Computed values

mercuric selenide (P3221, #154), uniaxial [1-100] strain of -1.5% / r²SCAN (remark: without LO-TO splitting) / highest Γ-point phonon frequency: 227 1/cm [measured: unstrained HgSe (F-43m): highest zone-centre phonon = 133 cm⁻¹ (90 K, Raman scattering)]